1. chromium(II) fluoride (CrF2) (P2_1/c): revTPSS E_form -2.15 eV/atom; vs experiment: formation enthalpy = -778 kJ/mol (298 K)
2. bismuth orthosilicate (Bi4Si3O12) (I-43d): LDA E_form -2.31 eV/atom
3. B1 lithium chloride, r²SCAN-relaxed geometry: r2SCANh calculated bandgap 7.99 eV; vs experiment: band gap = 9.33 eV
4. hexagonal sodium antimonide (P6_3/mmc): r²SCAN E_form -0.58 eV/atom; vs experiment: formation enthalpy = -47.2 kcal/mol (Na3Bi type, 298 K)
5. thallium(I) oxide (Tl2O) (R-3m): optB86b-vdW calculated lowest direct bandgap 0.57 eV
6. K6Yb3P5S20 (C2/c): r2SCAN+D3 lattice parameter a 26.954 Å, unit cell dimension b 12.526 Å, c-axis length 25.120 Å, β angle 118.03 °
7. chalcopyrite-type zinc germanium phosphide: OFR2 (remark: without LO-TO splitting) highest phonon wavenumber at q = 0 (without LO–TO splitting) 390 cm^-1; vs experiment: highest zone-centre phonon = 399 cm⁻¹ (optical phonon spectroscopy)
8. LuCo3 (R-3m): r2SCANh V/N 14.4 Å^3/atom
9. Rb4Ge(P2Se6)2 (Pca2_1): vdW-DF3-opt2 lattice parameter a 14.092 Å, unit cell dimension b 7.191 Å, c-axis length 24.214 Å; vs experiment: a = 14.188, b = 7.357, c = 24.291 Å (293 K, diffraction, on the paper's own axes)
10. hexagonal CrH (P63/mmc): PBE+D3 c33 506 GPa, c44 207 GPa, c66 146 GPa
11. rubidium indium sulfide (RbInS2) (C2/c): vdW-DF2 V/N 32.2 Å^3/atom; vs experiment: volume = 29.33 Å³/atom (diffraction)
12. Fe2MnGa intermetallic (Fm-3m): optB86b-vdW lattice parameter a 5.645 Å
13. alpha-strontium metatantalate: MS2 lattice parameter a 11.021 Å, unit cell dimension b 7.630 Å, c-axis length 5.618 Å; vs experiment: a = 11.013, b = 7.632, c = 5.621 Å (diffraction, on the paper's own axes)
14. paraguanajuatite (bismuth selenide): PBEsol K_0 31 GPa; vs experiment: bulk modulus = 53 GPa (rhombohedral tetradymite, 300 K, high-pressure powder XRD)
15. monoclinic GaTe (C2/m): PBE static dielectric constant 10.3; vs experiment: static permittivity = 9.66 (monoclinic, in the basal plane)
16. copper iron sulfide (CuFeS2) (I-42d): optB88-vdW V/N 18.0 Å^3/atom; vs experiment: volume = 18.22 Å³/atom (diffraction)